DFT results

MACE-MPA-0 (machine-learned potential) predicts that Mg2Ni3P in R-3m (+1% uniaxial strain along [0001]) has a mean atomic volume of 12.9 A^3/atom.
PET-OMAD-S (machine-learned potential) predicts that trigonal In2BSb3 in P-3m1, trigonal (-1% biaxial strain in the (11-20) plane) has a mean atomic volume of 23.0 A^3/atom.
DFT-LDA gives hexagonal SbB3N4 in P-6m2, hexagonal a mean atomic volume of 10.8 A^3/atom.
rigid-ion Morse (force field) gives cubic TiZrSr2O6 in Fm-3m, cubic (+1% biaxial strain in the (111) plane) a mean atomic volume of 13.3 A^3/atom.
DFT (PBEsol) predicts that cubic Cr in Im-3m, cubic has a mean atomic volume of 11.1 A^3/atom. In experiments on it, the volume is 11.99 Å³/atom (diffraction).
DFT (PBE) predicts that trigonal Sc2YN3 in P-3m1, trigonal (+1.6% uniaxial strain along [1-100]) has a mean atomic volume of 12.7 A^3/atom.
LAK predicts that WGeSi in I4mm (+0.75% biaxial strain in the (001) plane) has a mean atomic volume of 14.6 A^3/atom.
BLYP+D3(BJ) predicts that rhombohedral Ga4Se3S in R3m, rhombohedral (-0.8% biaxial strain in the (0001) plane) has a mean atomic volume of 23.6 A^3/atom.
DFT (PBEsol) gives orthorhombic Ti2ZrBa3O9 in Cmm2, orthorhombic a mean atomic volume of 13.5 A^3/atom.
PBE+D3(BJ) gives rhombohedral AlGaO3 in R3m, rhombohedral (-2% uniaxial strain along [1-100]) a mean atomic volume of 10.4 A^3/atom.
PBEsol+D3 predicts that rutile MgF2 in P4_2/mnm, tetragonal (-0.8% uniaxial strain along [110]) has a mean atomic volume of 10.8 A^3/atom. In experiments on unstrained MgF2 (P42/mnm), the volume is 10.87 Å³/atom (diffraction).
DFT-LDA predicts that monoclinic NbHf3Se8 in C2/m, monoclinic has a mean atomic volume of 22.7 A^3/atom.
revPBE predicts that hexagonal Al6CuIr in P-6m2, hexagonal has a mean atomic volume of 15.9 A^3/atom.
DFT (PBE) predicts that beta-SiC (+1.5% biaxial strain in the (111) plane) has a mean atomic volume of 10.8 A^3/atom. As measured, unstrained SiC (F-43m) has a volume of 10.35 Å³/atom (diffraction).
PET-OMAD-S (machine-learned potential) gives Ti2SeS in Imm2 (+0.75% biaxial strain in the (100) plane) a mean atomic volume of 15.6 A^3/atom.
r²SCAN+D4 predicts that calcite CaCO3 in R-3c (+0.8% biaxial strain in the (0001) plane) has a mean atomic volume of 12.3 A^3/atom. Experiment gives unstrained CaCO3 (R-3c) a volume of 12.27 Å³/atom (diffraction).
DFT (PBE) predicts that trigonal MoWTaC3 in P3m1, trigonal has a mean atomic volume of 10.7 A^3/atom.
DFT (r2SCAN) predicts that beta′-ZnAg in Pm-3m, cubic (+2% biaxial strain in the (001) plane) has a mean atomic volume of 15.7 A^3/atom. In the lab, unstrained ZnAg (Pm-3m) shows a volume of 15.72 Å³/atom (diffraction).
DFT (r2SCAN) gives trigonal Zn2CdO3 in P3m1, trigonal a mean atomic volume of 13.3 A^3/atom.
DFT (r2SCAN) gives α-GaLiO2 (+2.4% uniaxial strain along [11-20]) a mean atomic volume of 8.9 A^3/atom. In experiments on unstrained GaLiO2 (Pna21), the volume is 10.75 Å³/atom (diffraction).
rigid-ion Morse (force field) predicts that tetragonal SnTiSr2O6 in P4mm, tetragonal (remark: doubtful) has a mean atomic volume of 12.8 A^3/atom.
MACE-MPA-0 (machine-learned potential) predicts that Y2PCl3 in P4/mmm (-1.5% biaxial strain in the (100) plane) has a mean atomic volume of 27.0 A^3/atom.
PET-OMat-S (machine-learned potential) predicts that GeBiSbSe4 in I-4m2 has a mean atomic volume of 27.4 A^3/atom.
MACE-MPA-0 (machine-learned potential) predicts that trigonal Ni3PtFe8 in P-3m1, trigonal (+0.75% uniaxial strain along [0001]) has a mean atomic volume of 12.4 A^3/atom.